At the DFT-PBE level, MgMnO2 (P3m1) (remark: not the ground state) shows a bulk modulus B of 116 GPa.

At the DFT-PBEsol level, CoRh (P-6m2) shows a bulk modulus B of 244 GPa.

At the SevenNet-0 (machine-learned potential) level, HfNbO4 (P-4m2) shows a bulk modulus B of 152 GPa.

At the DFT-PBEsol level, calcium hexaboride (Pm-3m) shows a bulk modulus B of 153 GPa. When it is measured, the bulk modulus is 170 GPa (powder, synchrotron XRD in a diamond anvil cell at room temperature).